First-principles data

formula & symmetry & case & functional & remark & V/N [Å³ per atom] & experiment \\
\hline
SnSeTe & #164 & biaxial ε$_{∥}$ = +3%, (0001) plane & rVV10 & - & 29.7 & - \\
ordered CdSnAs$_{0.5}$Sb$_{1.5}$ & #5 & - & r2SCAN+rVV10 & - & 32.7 & - \\
LaNi$_{2}$P$_{2}$ & #139 & - & r2SCAN & doubtful: it relaxed to a cell whose proportions differ from the given one's by over 8% & 16.0 & volume 15.47 Å³/atom (diffraction) \\
BaLaIn$_{4}$ & #191 & - & PBEsol & - & 29.9 & - \\
monoclinic Cu2GeS3 & Cc & - & r2SCAN & - & 18.3 & - \\
SrCu$_{2}$Ga & #12 & - & r2SCAN & - & 20.7 & SrCu2Ga (R-3m): volume 20.96 Å³/atom (diffraction) \\
HfTiN2O & I4mm & +0.8% biaxial strain in the (110) plane & BLYP+U & - & 16.7 & - \\
In3Al2P4Sb & R3m & - & PBEsol & - & 24.9 & - \\
Sb$_{2}$Se$_{2}$S & #12 & - & rVV10 & - & 27.1 & - \\
MoPd$_{2}$ & #71 & - & r2SCAN & - & 14.8 & - \\
BaGa2Sn3 & P6/mmm & - & r2SCAN+SOC & - & 28.2 & - \\
Rb$_{2}$LaBiTe$_{2}$S$_{2}$ & #10 & - & PET-OMAD-S (machine-learned potential) & - & 34.5 & - \\
PdGa$_{2}$ & #225 & - & MACE-MPA-0 (machine-learned potential) & - & 18.1 & - \\
YIn$_{4}$P$_{5}$ & #119 & - & PBEsol & - & 26.4 & - \\
RbMg$_{4}$Sb$_{3}$ & #123 & pressure: 8 GPa & HSE06 & - & 25.5 & - \\
Hf$_{2}$ZnN & #166 & - & optB86b-vdW & - & 15.3 & - \\
TaB$_{2}$ (tantalum diboride) & #166 & - & LDA & - & 10.1 & TaB2 (P6/mmm): volume 8.81 Å³/atom (diffraction) \\
rock salt gallium nitride & #225 & - & BEEF-vdW & - & 9.8 & GaN (P63mc): volume 11.52 Å³/atom (diffraction) \\
Cs$_{2}$SiP$_{2}$ & #72 & - & HSE06 & - & 33.6 & volume 32.66 Å³/atom (diffraction) \\
Cs$_{2}$KIn$_{2}$I$_{5}$ & #12 & - & N12 & - & 49.4 & - \\
HfMoSn$_{2}$S$_{8}$ & #12 & biaxial ε$_{∥}$ = +0.75%, (010) plane & PBEsol & - & 22.6 & - \\
AlSiTe & R-3m & - & r2SCAN+rVV10 & - & 27.2 & - \\
SnTa$_{2}$S$_{4}$Se$_{2}$ & #12 & - & BEEF-vdW & - & 24.1 & - \\
ordered AlP$_{0.5}$Sb$_{0.5}$ & #26 & - & r2SCAN & - & 24.6 & - \\
Hf2Mo & P4/mmm & - & SCAN & - & 19.0 & - \\
RuNi$_{2}$Al$_{3}$ & #123 & - & LDA & - & 12.0 & - \\
Sn$_{2}$SiS$_{2}$Se$_{4}$ & #156 & - & vdW-DF3-opt2 & - & 23.5 & - \\
BeZn3S4 & I-42m & - & SG4 & - & 17.8 & - \\
Rb$_{2}$HOBr & #11 & ε_[001] = +1%, uniaxial & r2SCAN & - & 26.5 & - \\
V8Cr3W & C2/m & - & HSE12s & - & 12.8 & - \\
KRhSe$_{2}$ & #164 & - & r2SCAN+D3(BJ)-ATM & - & 22.8 & - \\
RhPt & Pm-3m & - & HSE12 & - & 14.5 & - \\